DFT results

[DFT (r2SCAN)] BeCd₃SeTe₃ (Pmm2): lowest q = 0 optical phonon frequency ν_opt (minus sign if imaginary) = 27.87 cm⁻¹, one-third of the trace of the high-frequency dielectric tensor = 7.223, static refractive index n(0) averaged over directions = 2.688
[DFT (r2SCAN)] Nb₂IrPt₅ (I4/mmm), -3% uniaxial deformation along [100]: unit-cell edge length c = 8.126 Å, mass density = 18.30 g/cm^3, average nearest-neighbor distance ⟨dNN⟩ = 2.700 Å, distance from iridium to the closest atom in its first coordination shell = 2.700 Å, maximum first-shell Ir–neighbour separation r_max = 2.812 Å, mean ε_trans = 0.936 %
[PET-OMat-S (machine-learned potential)] HfZr3Ti2N6 (P-3m1): elastic stiffness c44 = 162.1 GPa, polycrystalline Poisson's ratio ν (Hill average) = 0.262, longitudinal wave velocity of the polycrystalline aggregate = 7.425 km/s, aggregate shear-wave velocity VS = 4.219 km/s, Debye characteristic temperature from elastic data = 623.4 K
[r2SCAN+SOC] Mg₂Pt₅Cu (I4/mmm): heat of formation = -0.6 eV/atom
[hybrid DFT (HSE06)] MgZn3O4 (P3m1), +0.75% uniaxial strain along [0001]: calculated Eg = 2.9 eV; vs expt.: MgZn3O4 (alloy, P63mc): band gap 3.83 eV (film, optical absorption)
[DFT (PBEsol)] Y₂AuGe (Amm2): aggregate shear-wave velocity VS = 2.390 km/s, Debye characteristic temperature from elastic data = 278.8 K
[vdW-DF-cx] SnCu (P6/mmm): mean density of states in a window of roughly ±0.2 eV centred on EF = 0.398 states/eV per atom, ΔE relative to P63/mmc = 101.9 meV/atom
[MEAM (force field)] MoPt₂ (Immm), -1.5% uniaxial deformation along [100] (remark: without LO-TO splitting): top zone-centre optical mode = 203 cm⁻¹
[DFT (LDA)] orthorhombic CsPbBr3 (Pnma), +1.2% uniaxial strain along [100]: strain energy = 0.274 meV/atom, applied uniaxial stress (σ > 0 for tension) = 0.211 GPa
[N12] AgCuIn₂Te₄ (I4̄2m): volume per atom = 32 Å³/atom
[DFT (r2SCAN)] YZr2N3 (I4/mmm): heat of formation = -1.9 eV/atom
[hybrid DFT (HSE06)] Sc₃GeS₂ (P3̄m1): calculated Eg = 0.0 eV
[DD-r2SCANH] beta-gallium(III) selenide, +1.6% (001) biaxial strain: calculated smallest direct gap = 2.397 eV; vs expt.: unstrained Ga2Se3 (β, Cc): band gap 1.98 eV (300 K, electrical)
[vdW-DF2] Sc₂Ga₂InN₅ (Immm) (remark: doubtful: the cell and its end members may not have kept one structure): mixing enthalpy with respect to Immm Sc₄InN₅ and Immm Ga₄InN₅ = 17.20 meV/atom
[DD-RSH-CAM] Ba₂AgO₂F (R3̄m): calculated Eg = 5.6 eV
[DFT (PBEsol)] InGa₆P₇ (R3m): calculated smallest direct gap = 1.121 eV
[PET-MAD-S 1.6 (machine-learned potential)] Sn₇Se₅Te₂ (R3̄m) (remark: without LO-TO splitting): top zone-centre optical mode = 154 cm⁻¹
[hybrid DFT (HSE06)] Au₂Te₂Se (C2/m): heat of formation = 0.1 eV/atom
[vdW-DF-cx] NaCl-type calcium telluride, +4.5% equibiaxial strain in (110), other strain components zero: strain energy = 34.09 meV/atom, mean in-plane stress (negative in compression) = 3.577 GPa
[DFT (LDA)] YAsV₂O₈ (I4̄m2) (remark: without LO-TO splitting): top zone-centre optical mode = 940 cm⁻¹
[RPA@r2SCAN] BaPbNb₂N₂O₄ (I4mm): heat of formation = -2.0 eV/atom
[hybrid DFT (HSE06)] Lu2NS (R3m), on the lattice of Sc2NS: calculated Eg = 0.0 eV
[r2SCAN+D3(BJ)-ATM] Y3PtZn2 (P4/mmm): volume per atom = 22 Å³/atom
[DFT (LDA)] Pt₃AuZn₄ (P4/mmm): mean density of states in a window of roughly ±0.2 eV centred on EF = 0.236 states/eV per atom